Simulation summary

Calculations on K2NiF4-type barium orthostannate with MACE-MPA-0 (machine-learned potential) yield a volume of 17 Å³ per atom. Measurements on it find a volume of 16.17 Å³/atom (diffraction).
With PBEsol, we obtain for RbAuSe2O8 in P-1 a shear modulus (Hill average) of 5.45 GPa, a Young's modulus (Hill average) of 14.29 GPa, a highest zone-centre vibration of the computed cell of 942.9 cm⁻¹, a Poisson's ratio (Hill average) of 0.310, a longitudinal speed of sound in a polycrystal of 2.050 km/s and a transverse speed of sound in a polycrystal of 1.075 km/s.
Calculations on monoclinic SrZrAs$_2$O$_8$ in C2/m with PBEsol yield a volume of 15 Å³ per atom.
Calculations on orthorhombic FeGa$_2$ in Fddd with r²SCAN yield a mean electron mass of 4.70 electron masses.
Calculations on Ru3Sb in P63/mmc with PBEsol yield an energy of formation of 0.2 eV per atom.
Calculations on tetragonal SrAl$_2$SnSi in I4mm with HSE06 (remark: doubtful: it relaxed to a cell whose proportions differ from the given one's by over 8%) yield a volume of 24 Å³ per atom.
Calculations on rhombohedral Al$_6$BSb$_7$ in R3m with PET-OMat-S (machine-learned potential) yield an elastic constant C44 of 25.99 GPa, a Poisson's ratio (Hill average) of 0.266, a Vickers hardness (empirical estimate) of 4.338 GPa, a longitudinal speed of sound in a polycrystal of 4.604 km/s, a transverse speed of sound in a polycrystal of 2.599 km/s and an elastic Debye temperature of 281.5 K.
With PBEsol, we obtain for tetragonal ScCuSe$_2$ in P$\bar{4}$2$_1$m an energy of formation of -1.1 eV per atom.